With PBEsol, we obtain for In₂Ni (space group P4/mmm) a volume of 19 Å³/atom. Calculations on GaLi₃ (space group Fm3̄m) with HSEsol (remark: without LO-TO splitting) yield a top optical phonon of 391 cm-1. With PBEsol, we obtain for L10 MnPt a density of states within about 0.4 eV of the Fermi level of 0.631 states/eV per atom and a largest spin moment on one atom of 3.499 μB. When it is measured, the ordered moment is 4.3 μB (powder, for Mn, 295 K, neutron diffraction). Calculations on Ni2GaAl (space group P63/mmc) with PET-OMat-S (machine-learned potential) yield an energy relative to the Fm-3m structure of 47.77 meV/atom. Calculations on In5N2PSbAs (space group Cm) with optB88-vdW yield a density of states within about 0.4 eV of the Fermi level of 0.122 states/eV per atom. With PET-OMat-S (machine-learned potential), we obtain for ordered Cd₀.₂Zn₀.₈S (space group R3m) (applied [0001]–[112̄0] shear of +5.4%) an energy relative to the unstrained cell of 4.784 meV/atom and a shear stress of 1.304 GPa. With PET-OMat-S+D3(BJ) (machine-learned potential), we obtain for TeSe₂ (space group C2) (-2% uniaxial deformation along [010]) (remark: doubtful: it relaxed to a cell whose proportions differ from the given one's by over 8%) an energy relative to the unstrained cell of 0.943 meV/atom and a uniaxial stress, positive in tension of -0.550 GPa. Calculations on Zn₄BeS₅ (space group R3m) with PBEsol yield a static permittivity of 9.